crystal & space group & case & functional & remark & highest Γ-point phonon frequency [cm⁻¹] & experimental value \\
\hline
CaHg2Sb2 & P-3m1, No. 164 & - & LDA & without LO-TO splitting & 149 & - \\
α-vanadium(V) oxide & - & -1.5% biaxial strain in the (100) plane & PBEsol & without LO-TO splitting & 1030 & unstrained V2O5 (layered V2O5 (PDF 41-1426), Pmmn): highest zone-centre phonon 996 cm⁻¹ (powder, operando Raman spectroscopy) \\